Computed values

Q: What does HSE06+D3(BJ) give for a F dopant on an O site (F<sub>O</sub>) (site 4 of 6) in VO<sub>3</sub> (C2/m) (1 of 24 replaced)?
A: The calculated widest DOS gap near the Fermi level E<sub>F</sub> is 1.345 eV, the calculated highest occupied to lowest unoccupied eigenvalue gap is 0.860 eV, the total magnetic moment per cell is 5 μ_B and the maximum site-projected spin moment is 0.666 μ_B.

Q: What does HSE06 hybrid DFT give for a neutral vacancy on the Br sublattice (V<sub>Br</sub>) in BaO<sub>6</sub>Br<sub>2</sub> (C2/c) (cell size N<sub>atoms</sub> = 36)?
A: The calculated widest DOS gap near the Fermi level E<sub>F</sub> is 3.406 eV, the calculated highest occupied to lowest unoccupied eigenvalue gap is 3.406 eV, the total magnetic moment per cell is 1 μ_B and the maximum site-projected spin moment is 0.341 μ_B.

Task: estimate the RS-DDH result for chalcopyrite AgInTe<sub>2</sub>.
Answer: calculated widest DOS gap near the Fermi level E<sub>F</sub> 0.790 eV and calculated highest occupied to lowest unoccupied eigenvalue gap 0.790 eV
As measured, AgInTe2 (I-42d) has a band gap of 1.03 eV.

Q: What does DFT (PBEsol) give for ordered Mg<sub>0.25</sub>Cd<sub>0.25</sub>Zn<sub>0.5</sub>O (Pm)?
A: The calculated widest DOS gap near the Fermi level E<sub>F</sub> is 0.756 eV and the calculated highest occupied to lowest unoccupied eigenvalue gap is 0.756 eV.

Q: What does evGW@r2SCAN give for Ba<sub>2</sub>BO<sub>3</sub>Br (P-3m1)?
A: The calculated widest DOS gap near the Fermi level E<sub>F</sub> is 5.501 eV and the calculated highest occupied to lowest unoccupied eigenvalue gap is 5.501 eV.

Task: estimate the r2SCAN0 result for LiNbO3-type ZnGeO<sub>3</sub>.
Answer: calculated widest DOS gap near the Fermi level E<sub>F</sub> 4.912 eV and calculated highest occupied to lowest unoccupied eigenvalue gap 4.912 eV

Task: estimate the r2SCAN+D3(BJ)-ATM result for an O dopant on a F site (O<sub>F</sub>) (site 1 of 3) in ZnVF<sub>5</sub> (C2/c) (5% O-doped) (remark: doubtful).
Answer: calculated widest DOS gap near the Fermi level E<sub>F</sub> 2.704 eV

Task: estimate the HSE06 hybrid DFT result for an As dopant on a Sn site (As<sub>Sn</sub>) in 2H-SnS<sub>2</sub> (P-3m1) (1 of 9 replaced).
Answer: calculated widest DOS gap near the Fermi level E<sub>F</sub> 1.180 eV and calculated highest occupied to lowest unoccupied eigenvalue gap 0.000 eV
In the lab, undoped SnS2 (P-3m1) shows a band gap of 2.2 eV (298 K, direct).

Task: estimate the sX-LDA result for Ru substituting for Ge in ilmenite-type MgGeO3 (R-3) (25% Ru).
Answer: calculated widest DOS gap near the Fermi level E<sub>F</sub> 2.013 eV, calculated highest occupied to lowest unoccupied eigenvalue gap 2.013 eV, total magnetic moment per cell 2 μ_B and maximum site-projected spin moment 1.802 μ_B
In experiments on undoped MgGeO3 (Pbca), the optical gap is 5.68 eV (polycrystal, 295 K, diffuse reflectance).

Task: estimate the DFT (PBEsol) result for Al<sub>2</sub>SSe<sub>2</sub> (I4<sub>1</sub>md).
Answer: calculated widest DOS gap near the Fermi level E<sub>F</sub> 2.475 eV and calculated highest occupied to lowest unoccupied eigenvalue gap 2.475 eV

Task: estimate the HSE06 hybrid DFT result for Ag8SeTe3 (P1).
Answer: calculated widest DOS gap near the Fermi level E<sub>F</sub> 0.603 eV and calculated highest occupied to lowest unoccupied eigenvalue gap 0.603 eV

Q: What does DFT (PBEsol) give for a neutral vacancy on the Sc sublattice (V<sub>Sc</sub>) in ScCd<sub>3</sub>InO<sub>6</sub> (R3m) (cell size N<sub>atoms</sub> = 44)?
A: The calculated widest DOS gap near the Fermi level E<sub>F</sub> is 0.498 eV and the calculated highest occupied to lowest unoccupied eigenvalue gap is 0.000 eV.

Q: What does HSE06 hybrid DFT give for a S dopant on an O site (S<sub>O</sub>) (site 1 of 4) in HfVO<sub>4</sub> (C2/m) (1 of 24 replaced)?
A: The calculated widest DOS gap near the Fermi level E<sub>F</sub> is 2.919 eV, the calculated highest occupied to lowest unoccupied eigenvalue gap is 2.919 eV, the total magnetic moment per cell is 6 μ_B and the maximum site-projected spin moment is 0.799 μ_B.

Q: What does HSE06 hybrid DFT give for zinc-blende ZnS?
A: The calculated widest DOS gap near the Fermi level E<sub>F</sub> is 3.396 eV and the calculated highest occupied to lowest unoccupied eigenvalue gap is 3.396 eV.
Experimentally, it has a band gap of 3.68 eV (cubic, 298 K).

Q: What does HSE06 hybrid DFT give for Li2AgTlCl6 (R3)?
A: The calculated widest DOS gap near the Fermi level E<sub>F</sub> is 2.879 eV and the calculated highest occupied to lowest unoccupied eigenvalue gap is 2.582 eV.

Task: estimate the r2SCAN meta-GGA result for a Ta substitutional on W (Ta_W) in barium manganese tungstate (#139) (on 1 of 4 sublattice sites) (remark: not the ground state; doubtful).
Answer: calculated widest DOS gap near the Fermi level E<sub>F</sub> 0.464 eV

Q: What does DD-r2SCANH give for H substituting for O (2-fold site) in palmierite-type Ba3Nb2O8 (R-3m) (1 in 16)?
A: The calculated widest DOS gap near the Fermi level E<sub>F</sub> is 4.616 eV, the total magnetic moment per cell is 1 μ_B and the maximum site-projected spin moment is 0.488 μ_B.

Task: estimate the HISS result for a S dopant on a Se site (S<sub>Se</sub>) (site 1 of 7) in Cd<sub>5</sub>Zn<sub>2</sub>Se<sub>7</sub> (Cm) (1 of 21 replaced).
Answer: calculated widest DOS gap near the Fermi level E<sub>F</sub> 2.024 eV and calculated highest occupied to lowest unoccupied eigenvalue gap 2.024 eV

Q: What does HSE06+D3(BJ) give for TeAsI (C2/m)?
A: The calculated widest DOS gap near the Fermi level E<sub>F</sub> is 0.957 eV and the calculated highest occupied to lowest unoccupied eigenvalue gap is 0.957 eV.

Q: What does HSE06 hybrid DFT give for a Pb dopant on a Sr site (Pb<sub>Sr</sub>) in SrAg<sub>2</sub>S<sub>2</sub> (P-3m1) (1 of 9 replaced)?
A: The calculated widest DOS gap near the Fermi level E<sub>F</sub> is 2.072 eV and the calculated highest occupied to lowest unoccupied eigenvalue gap is 2.072 eV.

Task: estimate the M08-SO result for a neutral As-on-P antisite (site 3 of 5) in In6P5As (Pm) (24-atom cell).
Answer: calculated widest DOS gap near the Fermi level E<sub>F</sub> 2.529 eV and calculated highest occupied to lowest unoccupied eigenvalue gap 2.529 eV

Task: estimate the MVS result for a neutral Sn interstitial (Sn<sub>i</sub>) in Pb<sub>4</sub>SnSTe<sub>4</sub> (C2/m) (cell size N<sub>atoms</sub> = 30).
Answer: calculated widest DOS gap near the Fermi level E<sub>F</sub> 0.257 eV and calculated highest occupied to lowest unoccupied eigenvalue gap 0.064 eV

Task: estimate the r2SCAN meta-GGA result for an I dopant on a Te site (I<sub>Te</sub>) in Cs<sub>6</sub>OTe<sub>2</sub> (P-3) (1 of 6 replaced) (remark: doubtful: the moment doesn't fit the electron count, so bands are partly filled on this k-mesh).
Answer: calculated widest DOS gap near the Fermi level E<sub>F</sub> 1.708 eV and calculated highest occupied to lowest unoccupied eigenvalue gap 0.000 eV

Q: What does HSE06 hybrid DFT give for Cr substituting for Mg in MgMoN2 (P63/mmc) (1 in 8) (remark: doubtful: the run may have ended in a false, metastable or unconverged electronic or spin state)?
A: The calculated widest DOS gap near the Fermi level E<sub>F</sub> is 0.617 eV and the calculated highest occupied to lowest unoccupied eigenvalue gap is 0.617 eV.